{"formula": "Sr2PtH4", "sg": "I4/mmm", "xc": "optB88-vdW", "volume [Å^3/atom]": 15}
{"formula": "TiV2", "sg": "Fd-3m", "xc": "PBEsol", "density of states within about 0.2 eV of the Fermi energy [states/eV per atom]": 2.589, "c11 [GPa]": 155.9, "c12 [GPa]": 160.4, "c44 [GPa]": -4.08}
{"formula": "Rb2TeCl4I2", "sg": "I4/m", "case": "on the lattice of Cs2TeCl4I2", "xc": "PBEsol", "lowest optical phonon frequency at Γ (imaginary shown as negative) [1/cm]": 25.02, "direction-averaged optical dielectric constant": 4.003, "long-wavelength refractive index n∞ averaged over polarisation directions": 2.001, "Δn (ne − no)": 0.369}
{"formula": "Sc2TeSe3", "sg": "P1", "case": "-1.5% biaxial strain in the (010) plane", "xc": "LDA", "strain-induced change in total energy [meV atom⁻¹]": 2.877, "average of the two in-plane principal stresses (tension taken as positive) [GPa]": -1.321}
{"formula": "10H-silicon carbide", "sg": "P3m1", "case": "+1% strain applied along the [0001] axis", "xc": "PBE0-1/3", "calculated band gap [eV]": 4.2, "experimental value": "unstrained SiC (phase not stated): band gap = 3.0 eV (indirect)"}
{"formula": "ordered In0.25Al0.75Sb0.25As0.75", "sg": "P3m1", "case": "biaxial ε∥ = +1.5%, (10-10) plane", "xc": "r²SCAN", "volume [Å^3/atom]": 26}
{"formula": "La2PtGa", "sg": "Amm2", "xc": "OFR2", "enthalpy of formation [eV atom⁻¹]": -0.9}
{"formula": "2H-MoTe2", "sg": "P63/mmc", "case": "+0.5% uniaxial strain along [11-20]", "xc": "r²SCAN+rVV10", "a [Å]": 3.547, "lattice constant c [Å]": 14.19, "density [g/cm^3]": 7.518, "mean nearest-neighbour (NN) spacing [Å]": 2.723, "minimum first-shell distance around Mo [Å]": 2.723, "longest Mo–neighbour distance in the first coordination sphere [Å]": 2.727, "experimental value": "unstrained MoTe2 (P63/mmc): density = 7.7 g/cm³; unstrained MoTe2 (P63/mmc): a = 3.518, c = 13.974 Å (diffraction)"}
{"formula": "V5Ga", "sg": "Cmmm", "xc": "optB88-vdW", "density of states within about 0.2 eV of the Fermi energy [states/eV per atom]": 1.037}
{"formula": "GdSnN", "sg": "P4/nmm", "case": "external pressure of 2 GPa", "xc": "HSE06", "calculated band gap [eV]": 0.0}
{"formula": "chalcopyrite copper indium telluride", "xc": "SOGGA", "enthalpy of formation [eV atom⁻¹]": -0.2, "experimental value": "formation enthalpy = -0.2775 eV/atom"}
{"formula": "ordered Ga0.75Al0.25P0.5Sb0.5", "sg": "P3m1", "case": "+2% strain applied along the [11-20] axis", "xc": "r²SCAN", "a [Å]": 4.093, "lattice constant c [Å]": 13.52, "density [g/cm^3]": 4.529, "mean nearest-neighbour (NN) spacing [Å]": 2.449, "minimum first-shell distance around Sb [Å]": 2.578, "longest Sb–neighbour distance in the first coordination sphere [Å]": 2.654}
{"formula": "Ga4As3Bi", "sg": "Amm2", "xc": "AM05", "calculated band gap [eV]": 0.0}
{"formula": "Cd2HgSSe2", "sg": "Cmc21", "xc": "r²SCAN+D3(BJ)", "electron effective mass m* [m_0]": 0.07}
{"formula": "ZrTiSn", "sg": "P4/nmm", "xc": "PBEsol", "volume [Å^3/atom]": 20}
{"formula": "ScCo2Pb", "sg": "Fm-3m", "xc": "rMS-RPBEl", "magnetic moment per atom [μB per atom]": 0.3}
{"formula": "KRhSe2", "sg": "R3m", "case": "biaxial ε∥ = +1.5%, (0001) plane", "xc": "HSE12", "remark": "without LO-TO splitting", "ω_max(Γ) [1/cm]": 253}
{"formula": "MgScZr2C", "sg": "P4/mmm", "xc": "PET-OMAD-S (machine-learned potential)", "c44 [GPa]": 63.63, "Voigt-Reuss-Hill Poisson ratio ν_VRH": 0.240, "speed of sound (longitudinal, polycrystalline) [km s⁻¹]": 6.500, "isotropic aggregate VS [km s⁻¹]": 3.803, "Debye temperature from elastic wave velocities [K]": 472.7}
{"formula": "MgHgBeS3", "sg": "Imm2", "xc": "r²SCAN", "enthalpy of formation [eV atom⁻¹]": -1.0}
{"formula": "MnCu2Sb", "sg": "Fm-3m", "xc": "TM", "calculated band gap [eV]": 0.0}
{"formula": "wurtzite ZnO", "sg": "P63mc", "case": "+3% shear strain between [1-100] and [11-20]", "xc": "PBEsol", "calculated band gap [eV]": 0.7, "experimental value": "unstrained ZnO (P63mc): band gap = 3.2 eV (300 K)"}
{"formula": "Al6P5As", "sg": "P-4m2", "xc": "r²SCAN", "lowest optical phonon frequency at Γ (imaginary shown as negative) [1/cm]": 83.46, "average κL at 300 K [W m⁻¹ K⁻¹]": 55.95, "lattice thermal conductivity perpendicular to the c axis at 300 K [W m⁻¹ K⁻¹]": 65.44, "κL,c(300 K) [W m⁻¹ K⁻¹]": 36.96, "isotropic average of the lattice thermal conductivity tensor at 300 K in the absence of isotopic disorder [W m⁻¹ K⁻¹]": 55.95}
{"formula": "Hf2InN", "sg": "P63/mmc", "case": "under biaxial strain of +3% in the (11-20) plane, other dimensions fixed", "xc": "PBEsol", "density of states within about 0.2 eV of the Fermi energy [states/eV per atom]": 0.377, "strain-induced change in total energy [meV atom⁻¹]": 31.90, "average of the two in-plane principal stresses (tension taken as positive) [GPa]": 9.558}
{"formula": "La3As2S", "sg": "P-3m1", "xc": "MACE-MPA-0 (machine-learned potential)", "lowest optical phonon frequency at Γ (imaginary shown as negative) [1/cm]": 74.87}
{"formula": "MgThN2", "sg": "Pmmn", "xc": "rVV10+SOC", "bulk modulus K [GPa]": 100}
{"formula": "ordered Ge0.375Si0.625", "sg": "R3m", "xc": "HSE12s+SOC", "calculated lowest direct bandgap [eV]": 1.417}
{"formula": "Sr3FeCu2O6", "sg": "C2/m", "case": "on the lattice of Ca3FeCu2O6", "xc": "LDA+SOC", "density of states within about 0.4 eV of the Fermi energy [states/eV per atom]": 0.274, "largest on-site spin moment [μ_B]": 2.492, "largest single-atom μ_orb (magnitude) [μ_B]": 0.069}
{"formula": "TiAl5", "sg": "P6322", "xc": "r²SCAN", "density [g/cm^3]": 3.170, "mean nearest-neighbour (NN) spacing [Å]": 2.807, "a [Å]": 4.928, "lattice constant c [Å]": 9.106, "average distance from the Ti site to its 12 nearest neighbors [Å]": 2.825}
{"formula": "manganese(II) oxide", "sg": "Cmc21", "xc": "PBEsol", "volume [Å^3/atom]": 12, "experimental value": "MnO (Fm-3m): volume = 11.02 Å³/atom (diffraction)"}
{"formula": "CaAuSb", "sg": "P63mc", "case": "-2.4% strain applied along the [1-100] axis", "xc": "sX-LDA", "calculated band gap [eV]": 0.0}
{"formula": "HfPbSe3Te", "sg": "P3m1", "case": "biaxial ε∥ = +0.8%, (0001) plane", "xc": "rVV10", "density of states within about 0.2 eV of the Fermi energy [states/eV per atom]": 0.314, "strain-induced change in total energy [meV atom⁻¹]": 0.899, "average of the two in-plane principal stresses (tension taken as positive) [GPa]": 0.649}
{"formula": "antiperovskite Ca3SnO", "sg": "Pm-3m", "xc": "r²SCAN0", "calculated band gap [eV]": 1.1}